DFT results

A two-dimensional (2D) nanosheet of trigonal ZrSeTe (space group P3m1, trigonal) (2-layer-thick film) was studied in r2SCAN (remark: doubtful), where its WF equals 5.1 eV. Within PBE, monoclinic PtPdGeSi(010) surface (space group P21/m, monoclinic) (film thickness 7.2 Å) is found to have a WF of 4.7 eV. Within LDA, the (11-20) surface of GaBSb2 (space group R3m) (6.0 Å film) is found to have a WF of 4.1 eV. Within PBE, rock-salt HfC(001) surface (space group Fm-3m, cubic) (film thickness 20.9 Å) is found to have a WF of 4.1 eV. As measured, HfC (Fm-3m) has a work function of 3.4 eV. The (10-10) surface of TaMo3N4 (space group P-3m1) (9.9 Å film) was studied in PBEsol, where its WF equals 4.7 eV. The (001) surface of TiGeSi (space group C2/c) (6.5 Å film) was studied in RPBE, where its WF equals 3.8 eV. orthorhombic Cu3Al(100) surface (space group Pmmn, orthorhombic) (film thickness 4.2 Å) was studied in r2SCAN, where its WF equals 4.7 eV. Within HSE06, MgAgAs-type ScAuSn(110) surface (film thickness 11.3 Å) is found to have a WF of 4.1 eV. The (010) surface of TiIrO4 (space group Cmmm) (12.9 Å film) was studied in LDA, where its WF equals 6.2 eV. hexagonal close-packed Na(0001) surface (film thickness 6.2 Å) was studied in PBEsol+D3(BJ), where its WF equals 3.0 eV. When Na (bcc, Im-3m) is measured, the work function is 2.75 eV. B2 TiRu(110) surface (space group Pm-3m, cubic) (film thickness 8.6 Å) was studied in LDA, where its WF equals 4.8 eV. A film, in (100) orientation, of ordered PtGe0.5Si0.5 (film thickness ca. 8 Å, Miller indices {110} referred to the underlying tetragonal lattice) was studied in RPBE, where its WF equals 4.7 eV. Within PBEsol, Pd(110) surface (film thickness 6.8 Å) is found to have a WF of 4.8 eV. When the (110) surface of Pd (Fm-3m) is measured, the work function is 5.2 eV (single crystal, (110) face, photoemission). The (100) surface of FeTeSe (space group Pmn21) (3.7 Å film) was studied in PBE (remark: doubtful), where its WF equals 4.7 eV. The (110) surface of Heusler MnNi2Ge (space group Fm-3m) (8.2 Å film) was studied in PBE, where its WF equals 4.5 eV. tetragonal Zr2TiN3(001) surface (space group I4/mmm, tetragonal) (film thickness 13.5 Å) was studied in PBEsol, where its WF equals 2.3 eV. Within WC, NiAs-type VP(10-10) surface (film thickness 8.0 Å) is found to have a WF of 4.8 eV. Within PBE, a (0001) film of In (about 8 Å thick, with Al for the outermost In) is found to have a WF of 4.4 eV. Within PW91, tetragonal LaNiSi(110) surface (space group I41md, tetragonal) (film thickness 5.9 Å) is found to have a WF of 2.9 eV. A two-dimensional (2D) nanosheet of C was studied in RPBE (remark: doubtful), where its WF equals 4.2 eV. rutile IrO2(100) surface (film thickness 6.8 Å) was studied in r2SCAN+D3(BJ), where its WF equals 6.4 eV. Within PBE+D2, a two-dimensional (2D) nanosheet of 1T-CoTe2 (2-layer-thick film) is found to have a WF of 4.8 eV. A Cd-for-In substitution in a sheet of InGaSeTe (Cd doping level: 25%) was studied in vdW-DF-C09 (remark: doubtful), where its WF equals 5.0 eV. A two-dimensional (2D) nanosheet of orthorhombic WTe2 (3-layer-thick film) was studied in PBE, where its WF equals 4.4 eV. In experiments on WTe2 (Pmn21), the work function is 4.9 eV ((001) face, laser ARPES). Within rev-vdW-DF2, α-NaHg(001) surface (film thickness 10.7 Å) is found to have a WF of 3.0 eV. tetragonal Ga3SbS4(100) surface (space group I4/mmm, tetragonal) (film thickness 11.0 Å) was studied in LDA, where its WF equals 4.5 eV. Within PBEsol, hexagonal MgPb3(11-20) surface (space group P-6m2, hexagonal) (film thickness 7.0 Å) is found to have a WF of 3.7 eV. Within LDA, an Al-for-Mn substitution in a sheet of MnBi2Te4 (site fraction 1/4) is found to have a WF of 4.5 eV. orthorhombic PdNiGe2(100) surface (space group Pmn21, orthorhombic) (film thickness 7.0 Å) was studied in r2SCAN, where its WF equals 4.6 eV. Within PBEsol, the (101) surface of CoNiSi4 (space group P4/mmm) (6.2 Å film) is found to have a WF of 5.0 eV. A sheet of Hf2TaNbSe8 was studied in MS2, where its WF equals 5.0 eV. monoclinic BaPSe3(010) surface (space group P21/c, monoclinic) (film thickness 12.2 Å) was studied in PW91, where its WF equals 4.4 eV.